r2SCAN meta-GGA gives ZnIn2SnO6 (space group R-3) a lowest zone-centre optic mode frequency (negative when imaginary) of 106.9 cm^-1, a lattice thermal conductivity (κxx + κyy + κzz)/3 at room temperature of 5.553 W m⁻¹ K⁻¹, an in-plane (⊥ c) lattice thermal conductivity at room temperature of 5.522 W m⁻¹ K⁻¹, a lattice thermal conductivity κL along c at room temperature of 5.614 W m⁻¹ K⁻¹ and a κl,avg (300 K, no isotope scattering) of 5.575 W m⁻¹ K⁻¹.
DFT (PBEsol) predicts that Ge3In2K2O12Si (space group #1) has a lowest zone-centre optic mode frequency (negative when imaginary) of 72.14 cm^-1, a direction-averaged optical dielectric constant of 3.483 and a directionally averaged long-wavelength refractive index of 1.866.
r2SCAN meta-GGA predicts that Hg2MgS3 (space group #9) (+3.6% uniaxial strain along [010]) has a lowest zone-centre optic mode frequency (negative when imaginary) of 22.17 cm^-1.
PET-OMat-S (machine-learned potential) gives C3Nb2W (space group #38) a lowest zone-centre optic mode frequency (negative when imaginary) of 129.8 cm^-1.
HSE06 hybrid DFT gives Rh3PtAl4 (space group P4/mmm) a lowest zone-centre optic mode frequency (negative when imaginary) of 79.49 cm^-1.
PET-MAD-S 1.6+D3(BJ) (machine-learned potential) predicts that AlGa7S8 (space group #156) (-0.5% uniaxial strain along [11-20]) has a lowest zone-centre optic mode frequency (negative when imaginary) of 14.68 cm^-1.
r2SCAN meta-GGA predicts that Ba10CaLa (space group #139) has a lowest zone-centre optic mode frequency (negative when imaginary) of 30.08 cm^-1.
r2SCAN meta-GGA predicts that K2ThGeSeS3 (space group Pm) has a lowest zone-centre optic mode frequency (negative when imaginary) of -110.8 cm^-1, a direction-averaged optical dielectric constant of 5.660 and a directionally averaged long-wavelength refractive index of 2.379.
MACE-MPA-0 (machine-learned potential) predicts that AuPd2Sc3 (space group #123) has a lowest zone-centre optic mode frequency (negative when imaginary) of 55.15 cm^-1.
DFT-LDA predicts that wurtzite InAs (space group P63mc) (+2% uniaxial strain along [11-20]) has a lowest zone-centre optic mode frequency (negative when imaginary) of 36.30 cm^-1.
MACE-MPA-0 (machine-learned potential) predicts that Al2Mo2Ti (space group #127) has a lowest zone-centre optic mode frequency (negative when imaginary) of 70.88 cm^-1.
r2SCAN meta-GGA predicts that Co2PbSc (space group #225) has a lowest zone-centre optic mode frequency (negative when imaginary) of 149.6 cm^-1.
HSE06 hybrid DFT predicts that Ti2ZnZr3 (space group #123) has a lowest zone-centre optic mode frequency (negative when imaginary) of 88.44 cm^-1.
DFT (PBEsol) gives Nb2TaW3 (space group #38) a lowest zone-centre optic mode frequency (negative when imaginary) of 147.2 cm^-1, a λe-ph of 0.296 and an electron mean free path at room temperature of 13.21 nm.
r2SCAN meta-GGA predicts that CoNi4Pd (space group #156) (-1.2% uniaxial strain along [11-20]) has a lowest zone-centre optic mode frequency (negative when imaginary) of 61.85 cm^-1.
MACE-MPA-0 (machine-learned potential) predicts that CuZn2Zr3 (space group #123) (on the lattice of Ti3CuZn2) has a lowest zone-centre optic mode frequency (negative when imaginary) of 99.79 cm^-1.
DFT (PBEsol) predicts that AgAl2Cu (space group #160) has a lowest zone-centre optic mode frequency (negative when imaginary) of 68.65 cm^-1, a phonon-limited in-plane resistivity ρab at room temperature of 10.30 uOhm cm, a c-axis electron-phonon resistivity at room temperature of 9.628 uOhm cm, a λe-ph of 0.455 and an electron mean free path at room temperature of 10.50 nm.
r2SCAN meta-GGA predicts that 10H-silicon carbide (space group #156) (-0.5% uniaxial strain along [0001]) has a lowest zone-centre optic mode frequency (negative when imaginary) of 94.27 cm^-1, a direction-averaged optical dielectric constant of 6.601, a directionally averaged long-wavelength refractive index of 2.569 and an optical birefringence (extraordinary minus ordinary) of 0.036. When unstrained SiC (F-43m) is measured, the electronic permittivity is 6.52. When unstrained SiC (moissanite, P63mc) is measured, the refractive index is 2.69 (single crystal) and the size of the birefringence is 0.043 (synthetic).
DFT (PBEsol) gives HfIr6Zr (space group #123) a lowest zone-centre optic mode frequency (negative when imaginary) of 116.1 cm^-1, a phonon-limited in-plane resistivity ρab at room temperature of 11.01 uOhm cm, a c-axis electron-phonon resistivity at room temperature of 10.87 uOhm cm, a λe-ph of 0.399 and an electron mean free path at room temperature of 9.451 nm.
r2SCAN meta-GGA predicts that Au3FrS2 (space group #164) has a lowest zone-centre optic mode frequency (negative when imaginary) of 35.01 cm^-1, a direction-averaged optical dielectric constant of 4.940, a directionally averaged long-wavelength refractive index of 2.223 and an optical birefringence (extraordinary minus ordinary) of -0.426.
BEEF-vdW predicts that Ni2P2Zr (space group #139) has a lowest zone-centre optic mode frequency (negative when imaginary) of 146.6 cm^-1.
r2SCAN meta-GGA predicts that F5Fr2NbO (space group #107) (-4.5% uniaxial strain along [100], other dimensions held) has a lowest zone-centre optic mode frequency (negative when imaginary) of 45.82 cm^-1, a direction-averaged optical dielectric constant of 2.298 and a directionally averaged long-wavelength refractive index of 1.516.
r2SCAN meta-GGA gives GdSSn (space group #129) a lowest zone-centre optic mode frequency (negative when imaginary) of -28.67 cm^-1.
DFT-LDA predicts that AgBHg2Se4 (space group #82) (+1.6% biaxial strain in the (001) plane) has a lowest zone-centre optic mode frequency (negative when imaginary) of 17.93 cm^-1.